First-principles data

AsSb₃Se₃Te₃ (#8) | optB88-vdW | heat of formation: -0.12 eV/atom
Al₄GaInN₆ (#156) | GGA-PBEsol | electron effective mass: 0.29 mₑ
WTa (#65) | r²SCAN | K0: 255 GPa
ordered Mg₀.₅Zn₀.₅O (#156), -2% isotropic strain within the (0001) plane | GGA-PBEsol | cell parameter a: 3.198 Å | c-axis lattice parameter: 15.77 Å | volumetric mass density: 4.341 g/cm3 | nearest-neighbor distance averaged over all atoms: 1.959 Å | minimum first-shell distance around O: 1.945 Å | d_max from O to its first coordination shell: 1.976 Å
Al₄LiAu (#66) | GGA-PBEsol | near-Fermi-level density of states (DOS, window half-width ≈ 0.4 eV): 0.334 states/eV per atom
anhydrous zinc sulfate (ZnSO₄) (#216), pressure: 6 GPa | GGA-PBE | average volume per atom: 18.9 Å³ per atom [experiment: ZnSO4 (Pnma) at ambient pressure: volume 11.48 Å³/atom (diffraction)]
ordered GeS₀.₅Se₀.₅, freestanding sheet, uniaxially strained in-plane by +2%, normal to a shortest lattice vector, remaining dimensions unchanged | GGA-PBEsol | E(ε) − E(0): 1.286 meV atom⁻¹ | σ2D (uniaxial, tensile positive): 0.511 N/m
VHgAg₅O₆ (#163) | PBE+U | total magnetic moment per atom: 0.00 μ_B/atom
ZrSi₂O₆ (#21) | GGA-PBEsol | average volume per atom: 17.1 Å³ per atom
sodalite-type magnesia | PET-MAD-S 1.6 (machine-learned potential) | K0: 99 GPa [experiment: MgO (Fm-3m): bulk modulus 162.8 GPa (single crystal, adiabatic, ultrasonic)]
Cd₅PbS₂Se₄ (#8), +1.5% uniaxial deformation along [010], cell otherwise fixed | PBE0 | calculated bandgap energy: 2.13 eV
cobalt diselenide (CoSe₂) (#205), in the unit cell of CoTe₂ | DFT-LDA | near-Fermi-level density of states (DOS, window half-width ≈ 0.4 eV): 0.722 states/eV per atom | spin polarization near EF: 2.79 % | largest atomic spin magnetic moment: 0.932 μB
boron nitride (BN) (#194), -1% isotropic strain within the (0001) plane | DFT-LDA | calculated direct gap Eg,dir: 3.561 eV [experiment: BN (hexagonal layered, P63/mmc): smallest direct gap 6.36 eV (film, 300 K, photocurrent excitation spectroscopy)]
ordered Mg₀.₁₂₅Zn₀.₈₇₅O (#8), +1% uniaxial deformation along [100] | PBE+D3(BJ) | calculated direct gap Eg,dir: 1.191 eV
Sn2CSe6 (C222), at 3 GPa | GGA-PBE | cell parameter a: 6.071 Å | b-axis lattice constant: 12.90 Å | c-axis lattice parameter: 7.211 Å | volumetric mass density: 4.253 g/cm3 | nearest-neighbor distance averaged over all atoms: 2.239 Å | minimum first-shell distance around C: 1.981 Å
ordered Ba₀.₅Ca₀.₅Sb₂ (#6) | r²SCAN (remark: doubtful) | near-Fermi-level density of states (DOS, window half-width ≈ 0.2 eV): 0.166 states/eV per atom